Compound & Symmetry & Case & Method & Computed band gap [eV] & expt. \\
\hline
Sn₂Ga₂Mg₄CaSr & Amm2 & - & DFT (LDA) & 0.0 & - \\
FeZr₂ & I4/mcm & - & BLYP & 0.0 & band gap 0 eV (a metal, no gap) \\
Al4NP2Sb & P-4m2 & -1.6% biaxial strain in the (110) plane & DFT-r2SCAN & 0.6 & - \\
Al₆Ti₂Y & P6/mmm & - & HISS & 0.0 & - \\
Zn₄MgS₃Te₂ & Imm2 & -1% uniaxial strain along [100] & RS-DDH & 2.0 & - \\
AgTi₆Te₂ & P6̄2m & - & DFT-r2SCAN & 0.0 & - \\
MgBa₂S₂I₂ & I4/mmm & - & DD-RSH-CAM+SOC & 4.0 & - \\
wurtzite CdSe & - & at 2 GPa & HSE06@PBE & 1.5 & CdSe (P63mc) at ambient pressure: band gap 1.7 eV (bulk) \\
ZrAgKF₆ & P312 & at 20 GPa & SCAN+rVV10 & 1.8 & - \\
La3Ga2 & I4/mmm & +3% biaxial strain in the (001) plane & HSEsol & 0.0 & - \\
Ti2V4CN5 & P3m1 & on the lattice of Ti2W4CN5 & DFT-r2SCAN & 0.0 & - \\
Zn₃Rh₆NbHf₂ & Immm & -2.25% uniaxial strain along [010], other dimensions held & DFT-PBEsol & 0.0 & - \\